Formula  Symmetry  Case  Method  Result  experimental value
PtS  P42/mmc  -2% biaxial strain in the (001) plane  mBJ  computed band gap 0.81 eV  unstrained PtS (P42/mmc): optical gap 1.4 eV (at an unstated temperature, by diffuse reflectance)
D022 TiAl$_{3}$  -  under biaxial strain of +1.5% in the (001) plane, other dimensions fixed  SevenNet-l3i5 (machine-learned potential)  energy relative to the unstrained cell 5.887 meV/atom; mean in-plane stress, positive in tension 3.831 GPa  -
zinc-blende CdTe  F-43m  +2.4% uniaxial strain along [110]  DFT (PBEsol)  volume 34.4 Å³/atom  unstrained CdTe (F-43m): volume 34.01 Å³/atom (diffraction)
Cu  -  -  DFT (PBEsol)  phonon-limited resistivity at 300 K 1.7 μΩ cm  resistivity 1.7 μΩ cm (fcc, 298 K)